In the lab, unstrained GaAs (F-43m) shows a highest zone-centre phonon of 269 cm⁻¹ (far-infrared ellipsometry). According to GFN1-xTB (tight binding), GaAs [#225] (cell parameters taken from InAs) (remark: without LO-TO splitting) has a highest optical phonon frequency at Γ of 107 cm^-1.

At the GGA-PBE level, AgAlSSe [#160] (ε_biax = -3% in the (0001) plane) (remark: without LO-TO splitting) shows a highest optical phonon frequency at Γ of 531 cm^-1.

At the GGA-PBEsol level, TaWSi₄ [#65] (under uniaxial strain of -1.5% in the [001] direction) (remark: without LO-TO splitting) shows a highest optical phonon frequency at Γ of 406 cm^-1.

At the GGA-PBEsol level, ordered Mg₀.₅Zn₀.₅Se [#186] (remark: without LO-TO splitting) shows a highest optical phonon frequency at Γ of 328 cm^-1.

At the GGA-PBEsol level, CSi₃O₈ [#156] (remark: without LO-TO splitting) shows a highest optical phonon frequency at Γ of 1343 cm^-1.

At the r²SCAN level, YSc₂N₃ [#71] (under uniaxial strain of +1% in the [100] direction) (remark: without LO-TO splitting) shows a highest optical phonon frequency at Γ of 548 cm^-1.

At the MACE-MPA-0+D3(BJ) (machine-learned potential) level, YPaO₄ [#141] (remark: without LO-TO splitting) shows a highest optical phonon frequency at Γ of 647 cm^-1.

At the PET-OMat-S (machine-learned potential) level, HfWTi₂O₈ [#47] (remark: without LO-TO splitting) shows a highest optical phonon frequency at Γ of 794 cm^-1.

Measurements on HfO2 (monoclinic, P21/c) find a highest zone-centre phonon of 774 cm⁻¹ (highest Raman-active mode, Raman spectroscopy). At the revPBE level, cubic HfO2 [Fm-3m] (remark: without LO-TO splitting) shows a highest optical phonon frequency at Γ of 563 cm^-1.

At the PET-OMAD-S (machine-learned potential) level, AgHgSbS₃ [#9] (remark: without LO-TO splitting) shows a highest optical phonon frequency at Γ of 314 cm^-1.

At the optB88-vdW level, ordered Sc₀.₅In₀.₅N [#123] (remark: without LO-TO splitting) shows a highest optical phonon frequency at Γ of 496 cm^-1.

According to r²SCAN, a sheet of WMoS4 (+4% biaxial strain in its plane) (remark: without LO-TO splitting) has a highest optical phonon frequency at Γ of 433 cm^-1.

At the r²SCAN level, theta-CuGa₂ (ε_biax = +4.5% in the (001) plane) (remark: without LO-TO splitting) shows a highest optical phonon frequency at Γ of 238 cm^-1.

At the PET-OMat-S (machine-learned potential) level, FeZnSn8 [C222] (remark: without LO-TO splitting) shows a highest optical phonon frequency at Γ of 203 cm^-1.

At the PET-OMat-S (machine-learned potential) level, rock-salt TiN [Fm-3m] (+1.5% biaxial strain in the (001) plane, other dimensions held) (remark: without LO-TO splitting) shows a highest optical phonon frequency at Γ of 481 cm^-1.

At the GGA-PBE level, Li₆Se₂ClI [#123] (remark: without LO-TO splitting) shows a highest optical phonon frequency at Γ of 543 cm^-1.

According to GGA-PBE, RhAuBi₄ [#97] (remark: without LO-TO splitting) has a highest optical phonon frequency at Γ of 124 cm^-1.

According to PBEsol+U, MgZnSeTe [Pmm2] (+1.5% biaxial strain in the (001) plane, other dimensions held) (remark: without LO-TO splitting) has a highest optical phonon frequency at Γ of 273 cm^-1.

According to GGA-PBE, In₆SbAs₂P₃ [#157] (ε_biax = +1% in the (0001) plane) (remark: without LO-TO splitting) has a highest optical phonon frequency at Γ of 286 cm^-1.

Experiment gives ZnTe (zinc blende, F-43m) a highest zone-centre phonon of 177 cm⁻¹ (single crystal, 300 K, off-resonance Raman). At the GGA-PBEsol level, wurtzite ZnTe [P63mc] (remark: without LO-TO splitting) shows a highest optical phonon frequency at Γ of 187 cm^-1.

At the r²SCAN level, SrBr2 [P42/mnm] (remark: without LO-TO splitting) shows a highest optical phonon frequency at Γ of 146 cm^-1.

At the GGA-PBEsol level, YCuOS [Pmm2] (+0.8% biaxial strain in the (001) plane) (remark: without LO-TO splitting) shows a highest optical phonon frequency at Γ of 461 cm^-1.

Experiment gives unstrained WS2 (P63/mmc) a highest zone-centre phonon of 438.3 cm⁻¹ (powder, 300 K, infrared reflectance). According to rVV10, hexagonal WS₂ (ε_biax = +3% in the (0001) plane, all other strains zero) (remark: without LO-TO splitting) has a highest optical phonon frequency at Γ of 401 cm^-1.

At the GGA-PBEsol level, CdSnS2 [Pmm2] (on the lattice of PbSnS2) (remark: without LO-TO splitting) shows a highest optical phonon frequency at Γ of 161 cm^-1.

In the lab, PtS2 (P-3m1) shows a highest zone-centre phonon of 343 cm⁻¹ (film, Raman). At the DFT-LDA level, PtS₂ [#164] (remark: without LO-TO splitting) shows a highest optical phonon frequency at Γ of 336 cm^-1.

At the GGA-PBE level, ZrHf₂Nb [#25] (remark: without LO-TO splitting) shows a highest optical phonon frequency at Γ of 147 cm^-1.

According to DFT-LDA, CsSbF₆ [#148] (remark: without LO-TO splitting) has a highest optical phonon frequency at Γ of 646 cm^-1.

According to CHGNet 0.3.0 (machine-learned potential), BaCaFeNbO₆ [#216] (remark: not the ground state; without LO-TO splitting) has a highest optical phonon frequency at Γ of 807 cm^-1.

In experiments on HfSiO4 (I41/amd), the highest zone-centre phonon is 1022 cm⁻¹ (powder, Raman spectroscopy). According to GGA-PBE, HfSiO₄ [#115] (remark: without LO-TO splitting) has a highest optical phonon frequency at Γ of 747 cm^-1.

At the PET-MAD-S 1.6+D3(BJ) (machine-learned potential) level, Bi2Sb2Se3Te3 [Cm] (at 3 GPa) (remark: without LO-TO splitting) shows a highest optical phonon frequency at Γ of 198 cm^-1.

At the GGA-PBEsol level, HfSi [#65] (cell parameters taken from TiSi) (remark: without LO-TO splitting) shows a highest optical phonon frequency at Γ of 412 cm^-1.

At the PET-MAD-S 1.6 (machine-learned potential) level, a sheet of TiSiTe (cell parameters taken from ZrSiTe) (remark: without LO-TO splitting) shows a highest optical phonon frequency at Γ of 341 cm^-1.